Calculated properties

r2SCAN gives CdCu2SiSe4 in I-42m an average volume per atom of 22.4 Å3/atom. HSE03 gives Hf3Sn in P63/mmc an average volume per atom of 21.7 Å3/atom. r2SCAN+rVV10 gives MgCePt2P2 in P-3m1 an average volume per atom of 17.8 Å3/atom. In the lab, C8H6O4 (P-1) shows a volume of 9.85 Å³/atom (298 K, diffraction). rev-vdW-DF2 predicts that C8H6O4 in P-1 has an average volume per atom of 9.4 Å3/atom. r2SCAN predicts that GaAlAg4Y6 in C2/m (+2.4% biaxial strain in the (010) plane) has an average volume per atom of 24.3 Å3/atom. EAM (force field) predicts that Ag4Ni5 in I4/m has an average volume per atom of 14.4 Å3/atom. Experiment gives FeTiO3 (R-3) a volume of 10.53 Å³/atom (diffraction). PET-OMat-S (machine-learned potential) predicts that FeTiO3 in Pm-3m has an average volume per atom of 10.9 Å3/atom. MACE-MPA-0 (machine-learned potential) predicts that Fe4WTa in P-3m1 has an average volume per atom of 12.7 Å3/atom. Experimentally, unstrained Ti (P63/mmc) has a volume of 17.66 Å³/atom (diffraction). MEAM (force field) predicts that omega-Ti (+0.5% uniaxial strain along [0001]) has an average volume per atom of 17.5 Å3/atom. r2SCAN gives CdAlMg6Ca8 in Cmmm an average volume per atom of 29.9 Å3/atom. PBEsol predicts that Mg3S2Te in P63mc has an average volume per atom of 25.7 Å3/atom. PET-MAD-S 1.6 (machine-learned potential) gives WNbCN in Pm (-0.5% biaxial strain in the (001) plane) an average volume per atom of 12.8 Å3/atom. r2SCAN+SOC gives Ag4PdCa5 in P4/mmm (+1% uniaxial strain along [100]) an average volume per atom of 24.4 Å3/atom. PBEsol predicts that Rh5NiMo4Mg2 in I4/mmm (-2% biaxial strain in the (001) plane) has an average volume per atom of 13.9 Å3/atom. Experiment gives unstrained VO2 (P42/mnm) a volume of 9.77 Å³/atom (diffraction). PBEsol predicts that rutile VO2 in P42/mnm (-2.25% uniaxial strain along [110]) has an average volume per atom of 9.5 Å3/atom. r2SCAN gives NiPd2PtGe4 in Pm (+1.5% uniaxial strain along [001]) an average volume per atom of 15.6 Å3/atom.